{"compound": "orthorhombic Cu₃Pd₅", "space_group": "Cmmm, no. 65", "method": "r²SCAN", "lattice parameter along the a axis [Å]": 7.423, "b-axis length [Å]": 7.736, "lattice parameter c [Å]": 3.823}
{"compound": "orthorhombic MoNbP₃Ta", "space_group": "Amm2, no. 38", "method": "r²SCAN", "lattice parameter along the a axis [Å]": 3.268, "b-axis length [Å]": 3.289, "lattice parameter c [Å]": 17.18, "density [g cm⁻³]": 8.321, "mean nearest-neighbour (NN) spacing [Å]": 2.501, "smallest interatomic separation [Å]": 2.482}
{"compound": "CdCr2S4", "space_group": "I41/amd", "method": "r²SCAN", "lattice parameter along the a axis [Å]": 7.273, "lattice parameter c [Å]": 10.28}
{"compound": "Ga7AlP3As5", "space_group": "Cm", "system": "Te substituting for As (site 4 of 5), 1 in 10", "method": "r²SCAN", "lattice parameter along the a axis [Å]": 13.20, "b-axis length [Å]": 3.989, "lattice parameter c [Å]": 13.79, "mean dopant-site bond length (CN = 4) [Å]": 2.678, "lattice volume change on a per-atom basis [%]": 2.417}
{"compound": "tetragonal NPtSbSr₂", "space_group": "P4/mmm, no. 123", "system": "lead dopant on an antimony site, 1/6 substitution", "method": "r²SCAN", "lattice parameter along the a axis [Å]": 5.723, "lattice parameter c [Å]": 3.770, "mean dopant-site bond length (CN = 8) [Å]": 3.450, "lattice volume change on a per-atom basis [%]": 0.321}
{"compound": "BaGaBO3F2", "space_group": "P63/m", "method": "r²SCAN", "lattice parameter along the a axis [Å]": 4.894, "lattice parameter c [Å]": 9.576, "measured": "a = 4.907, c = 9.62 Å (diffraction)"}
{"compound": "monoclinic Ag₃F₂S", "space_group": "C2/m, no. 12", "system": "bromine dopant on a sulfur site, 1/5 substitution", "method": "PBEsol", "lattice parameter along the a axis [Å]": 6.159, "b-axis length [Å]": 10.39, "lattice parameter c [Å]": 3.580, "mean dopant-site bond length (CN = 6) [Å]": 2.766, "lattice volume change on a per-atom basis [%]": 0.058}
{"compound": "monoclinic AtBi", "space_group": "C2/m, no. 12", "method": "r2SCAN+D3(BJ)", "lattice parameter along the a axis [Å]": 15.19, "b-axis length [Å]": 4.418, "lattice parameter c [Å]": 10.81}
{"compound": "rhombohedral Ba₂O₆SrTe", "space_group": "R3̄, no. 148", "method": "r²SCAN", "lattice parameter along the a axis [Å]": 6.113, "lattice parameter c [Å]": 14.74}
{"compound": "cubic Fe₄GaSc", "space_group": "F4̄3m, no. 216", "system": "cobalt dopant on an iron site, 1/16 substitution", "method": "r²SCAN", "lattice parameter along the a axis [Å]": 6.903, "mean dopant-site bond length (CN = 6) [Å]": 2.427, "lattice volume change on a per-atom basis [%]": -0.763}
{"compound": "BaFe2Ga5", "space_group": "C2/m", "method": "PBEsol", "lattice parameter along the a axis [Å]": 11.10, "b-axis length [Å]": 6.946, "lattice parameter c [Å]": 4.043, "density [g cm⁻³]": 6.834, "mean nearest-neighbour (NN) spacing [Å]": 2.502, "avg. distance from Fe to its 7 NNs [Å]": 2.433}
{"compound": "orthorhombic lead dioxide", "space_group": "Pnma, no. 62", "system": "gallium dopant on a lead site, 1/8 substitution", "method": "r²SCAN", "lattice parameter along the a axis [Å]": 8.103, "b-axis length [Å]": 3.477, "lattice parameter c [Å]": 5.598, "mean dopant-site bond length (CN = 7) [Å]": 2.192, "lattice volume change on a per-atom basis [%]": -1.515}
{"compound": "rhombohedral Ag₃Cu₄", "space_group": "R3, no. 146", "system": "iron dopant on a copper site (site 1 of 2), 1/16 substitution", "method": "r²SCAN", "lattice parameter along the a axis [Å]": 7.172, "lattice parameter c [Å]": 6.646, "mean dopant-site bond length (CN = 12) [Å]": 2.708, "lattice volume change on a per-atom basis [%]": 0.385}
{"compound": "rhombohedral In₂Pd₃S₂", "space_group": "R3̄m, no. 166", "method": "r²SCAN", "lattice parameter along the a axis [Å]": 5.797, "lattice parameter c [Å]": 13.66}
{"compound": "monoclinic Al₃PSb₂", "space_group": "Pm, no. 6", "method": "r²SCAN", "lattice parameter along the a axis [Å]": 7.276, "b-axis length [Å]": 4.198, "lattice parameter c [Å]": 10.27}
{"compound": "tetragonal MgNaSb", "space_group": "P4/nmm, no. 129", "system": "calcium dopant on a magnesium site, 1/16 substitution", "method": "r²SCAN", "lattice parameter along the a axis [Å]": 4.673, "lattice parameter c [Å]": 7.652, "mean dopant-site bond length (CN = 12) [Å]": 3.351, "lattice volume change on a per-atom basis [%]": 1.582}
{"compound": "tetragonal RuSiY", "space_group": "P4/nmm, no. 129", "method": "r²SCAN", "lattice parameter along the a axis [Å]": 4.205, "lattice parameter c [Å]": 6.506}
{"compound": "trigonal As₆GaIn₅", "space_group": "P3m1, no. 156", "system": "phosphorus dopant on an arsenic site (site 6 of 6), 1/18 substitution", "method": "r²SCAN", "lattice parameter along the a axis [Å]": 4.249, "lattice parameter c [Å]": 21.02, "mean dopant-site bond length (CN = 4) [Å]": 2.563, "lattice volume change on a per-atom basis [%]": -0.662}
{"compound": "Ge₂Mg₄PdPt", "system": "(112̄0)-oriented film, thickness ≈ 9 Å", "method": "PBEsol", "lattice parameter along the a axis [Å]": 7.584, "b-axis length [Å]": 8.470, "mean nearest-neighbour (NN) spacing [Å]": 2.621, "distance between the outermost atomic planes [Å]": 6.989}
{"compound": "tetragonal Al₄N₅Sc", "space_group": "I4̄m2, no. 119", "system": "strontium dopant on a scandium site, 1/5 substitution", "method": "PBEsol", "lattice parameter along the a axis [Å]": 3.169, "lattice parameter c [Å]": 22.64, "mean dopant-site bond length (CN = 4) [Å]": 2.326, "lattice volume change on a per-atom basis [%]": 1.693}
{"compound": "tetragonal Al₃NiPtRh", "space_group": "P4mm, no. 99", "system": "iron dopant on an aluminum site (next to 5 Al, 4 Ni and 4 Pt), 1/12 substitution", "method": "PBEsol", "lattice parameter along the a axis [Å]": 2.905, "lattice parameter c [Å]": 9.259, "mean dopant-site bond length (CN = 13) [Å]": 2.695, "lattice volume change on a per-atom basis [%]": -0.388}
{"compound": "hexagonal ditungsten trinitride", "space_group": "P6₃/mmc, no. 194", "system": "arsenic dopant on a nitrogen site (3-fold site), 1/24 substitution", "method": "r2SCAN+rVV10", "lattice parameter along the a axis [Å]": 2.886, "lattice parameter c [Å]": 15.45, "mean dopant-site bond length (CN = 3) [Å]": 2.248, "lattice volume change on a per-atom basis [%]": 0.215}
{"compound": "orthorhombic AlGa₃N₂P₂", "space_group": "Amm2, no. 38", "system": "germanium dopant on a gallium site (site 1 of 2), 1/18 substitution", "method": "r²SCAN", "lattice parameter along the a axis [Å]": 3.506, "b-axis length [Å]": 7.081, "lattice parameter c [Å]": 9.857, "mean dopant-site bond length (CN = 4) [Å]": 2.123, "lattice volume change on a per-atom basis [%]": 0.087}
{"compound": "monoclinic Fe₂Mn₂Ni₁₁Pt", "space_group": "P2/m, no. 10", "method": "PBEsol", "lattice parameter along the a axis [Å]": 5.012, "b-axis length [Å]": 3.532, "lattice parameter c [Å]": 10.02}